First-principles data

Within MACE-MPA-0 (machine-learned potential), CuO (P4$_{2}$/mmc, tetragonal) is found to have a cell volume per atom of 11.2 Å3/atom. When CuO (C2/c) is measured, the volume is 10.13 Å³/atom (diffraction).
A (100) film of PdNiGe2 (about 9 Å thick (on the ordered crystal's own axes), with Co for the outermost Ni) was studied in GGA-PBE, where its work function equals 4.33 eV.
Within LDA, Au$_{3}$AgMg$_{4}$ (Im$\bar{3}$m, cubic) is found to have a formation enthalpy of -0.55 eV atom⁻¹.
A sheet of Mo$_{2}$W$_{2}$S$_{5}$Se$_{3}$ was studied in HSEsol, where its theoretical largest gap near E$_{F}$ equals 2.099 eV and its theoretical E$_{LUMO}$ − E$_{HOMO}$ equals 2.099 eV.
P at the Te position (next to 3 Sb) in InSbSTe$_{2}$ (R3m, rhombohedral) (1 in 14) was studied in r2SCAN+D3(BJ), where its lattice parameter a equals 4.078 Å, its lattice parameter c equals 29.54 Å, its average distance from the dopant site to its 3 nearest neighbors equals 2.594 Å and its relative change in volume per atom equals -1.724 %.
A neutral N vacancy (next to 1 Si) in ZnSiN2 (R3m) (28-atom cell, from the pure elements) was studied in PBEsol+D3 (remark: doubtful: it includes the strain energy of another functional's geometry), where its defect formation enthalpy ΔH$_{f}$ equals 1.99 eV.
cubic BaZrO3 (Pm-3m) was studied in PET-MAD-S 1.6 (machine-learned potential), where its cell volume per atom equals 14.8 Å3/atom. As measured, it has a volume of 14.73 Å³/atom (diffraction).
A neutral Y-on-Sc antisite (site 2 of 2) in Sc2YInAl2N6 (P1) (36-atom cell) was studied in HSE06, where its theoretical largest gap near E$_{F}$ equals 3.548 eV and its theoretical E$_{LUMO}$ − E$_{HOMO}$ equals 3.548 eV.
Pt$_{2}$Ti$_{2}$GeSi (R3m, rhombohedral) was studied in AM05 (remark: doubtful: it includes the strain energy of another functional's geometry), where its formation enthalpy equals -0.89 eV atom⁻¹.
Within GGA-PBE, the Al$_{2}$In$_{3}$P$_{5}$ (11$\bar{2}$0) surface (R3m, rhombohedral) (8.2 Å film) is found to have a conduction band minimum below the vacuum level of 3.98 eV.
SrCaOsH6 (F-43m) was studied in GGA-PBEsol, where its formation enthalpy equals -0.63 eV atom⁻¹.
TaHfN$_{2}$ (P$\bar{6}$m2, hexagonal) was studied in GGA-PBE, where its cell volume per atom equals 11.2 Å3/atom.
the Ag$_{2}$Au (10$\bar{1}$1) surface (P$\bar{3}$m1, trigonal) (12.0 Å film) was studied in GGA-PBE, where its work function equals 4.68 eV.
the theta-TaN (11$\bar{2}$0) surface (8.8 Å film) was studied in GGA-PBEsol, where its mean nearest-neighbor separation equals 2.143 Å, its vertical distance between the film's topmost and bottommost nuclei equals 7.138 Å and its minimum atomic pair distance r$_{min}$ equals 2.048 Å.
The (010) surface of In2GaAlSb4 (Cm) (9.1 Å film) was studied in r²SCAN, where its mean nearest-neighbor separation equals 2.700 Å, its vertical distance between the film's topmost and bottommost nuclei equals 7.461 Å and its minimum atomic pair distance r$_{min}$ equals 2.637 Å.
Within SCAN, a neutral Sn vacancy in Cu2HgSnS4 (I-42m) (32-atom cell, from the pure elements) (remark: doubtful: it includes the strain energy of another functional's geometry) is found to have a defect formation enthalpy ΔH$_{f}$ of 3.60 eV.